First-principles data

Crystal  Space group  Case  Theory  Result  measured
ordered Hf$_{0.5}$Ti$_{0.5}$SeTe  #6  (100) biaxial strain, ε = +1%  r2SCAN+D3(BJ)  minimum optical phonon frequency ω$_{min}$ at the Γ point (imaginary modes negative) 74.42 cm-1  -
Ca4Bi6O13  Amm2  at 5 GPa  HSE06  minimum optical phonon frequency ω$_{min}$ at the Γ point (imaginary modes negative) 50.98 cm-1  -
ordered AlP$_{0.5}$Sb$_{0.5}$  #12  -  HSE12s  minimum optical phonon frequency ω$_{min}$ at the Γ point (imaginary modes negative) 107.1 cm-1  -
1T-niobium(IV) telluride  -  -  r2SCAN+D3(BJ)  minimum optical phonon frequency ω$_{min}$ at the Γ point (imaginary modes negative) 111.8 cm-1  -
LiScSn$_2$O$_6$  #146  -  r²SCAN  minimum optical phonon frequency ω$_{min}$ at the Γ point (imaginary modes negative) 173.7 cm-1; mean electronic dielectric constant ε$_∞$ 4.042; direction-averaged n(0) 2.010; double refraction (n$_e$ − n$_o$) -0.037  -
scandium orthoaluminate  #155  -  r²SCAN  minimum optical phonon frequency ω$_{min}$ at the Γ point (imaginary modes negative) 212.2 cm-1; direction-averaged lattice contribution to the thermal conductivity at room temperature 10.75 W/(m K); lattice thermal conductivity perpendicular to the c axis at room temperature 11.25 W/(m K); κ$_{ph}$ ∥ c at room temperature 9.754 W/(m K); lattice thermal conductivity (κ$_{xx}$ + κ$_{yy}$ + κ$_{zz}$)/3 at room temperature with one isotope per element 10.76 W/(m K)  -
CaMg$_2$Bi$_2$  #164  -  r²SCAN  minimum optical phonon frequency ω$_{min}$ at the Γ point (imaginary modes negative) 58.58 cm-1; direction-averaged lattice contribution to the thermal conductivity at room temperature 4.868 W/(m K); lattice thermal conductivity perpendicular to the c axis at room temperature 4.871 W/(m K); κ$_{ph}$ ∥ c at room temperature 4.861 W/(m K); lattice thermal conductivity (κ$_{xx}$ + κ$_{yy}$ + κ$_{zz}$)/3 at room temperature with one isotope per element 4.897 W/(m K)  thermal conductivity = 2.91 W/(m K) (polycrystal, 295 K, less the electrons' part, measured total less Wiedemann-Franz electronic part), thermal conductivity = 2.9 W/(m K) (polycrystal, 302 K, less the electrons' part)
MgScNO  #123  at 5 GPa  r²SCAN  minimum optical phonon frequency ω$_{min}$ at the Γ point (imaginary modes negative) 264.6 cm-1; direction-averaged lattice contribution to the thermal conductivity at room temperature 32.85 W/(m K); lattice thermal conductivity perpendicular to the c axis at room temperature 33.28 W/(m K); κ$_{ph}$ ∥ c at room temperature 32.01 W/(m K); lattice thermal conductivity (κ$_{xx}$ + κ$_{yy}$ + κ$_{zz}$)/3 at room temperature with one isotope per element 33.88 W/(m K)  -
PdSe2F  C2221  -  MACE-MPA-0 (machine-learned potential)  minimum optical phonon frequency ω$_{min}$ at the Γ point (imaginary modes negative) 40.60 cm-1  -
aluminium diboride  #191  +1.2% [11$\bar{2}$0] uniaxial strain  MACE-MPA-0 (machine-learned potential)  minimum optical phonon frequency ω$_{min}$ at the Γ point (imaginary modes negative) 236.2 cm-1  -
ordered MoIn$_{0.5}$Ga$_{0.5}$O$_4$  #44  -  SevenNet-l3i5 (machine-learned potential)  minimum optical phonon frequency ω$_{min}$ at the Γ point (imaginary modes negative) 91.09 cm-1  -
MgSc$_2$GeN$_4$  #121  -  PBEsol  minimum optical phonon frequency ω$_{min}$ at the Γ point (imaginary modes negative) 225.9 cm-1; mean electronic dielectric constant ε$_∞$ 6.031; direction-averaged n(0) 2.456; double refraction (n$_e$ − n$_o$) 0.029  -